First-principles data

| formula | symmetry | system | theory | result | expt. |
|---|---|---|---|---|---|
| NiAs-type chromium arsenide | - | - | DFT-PBEsol | enthalpy of formation -0.15 eV/atom | - |
| simple cubic Bi | Pm-3m | - | rSCAN | atomic volume 34.8 A^3/atom | Bi (R-3m): volume = 35.07 Å³/atom (78 K, diffraction) |
| AgCu5Sn2 | Pmm2 | +1.6% biaxial strain in the (001) plane | DFT-PBEsol | atomic volume 14.8 A^3/atom | - |
| Co2Rb2Si2O7 | #162 | - | DFT-r2SCAN | magnetic moment per atom 0.46 Bohr magnetons per atom | - |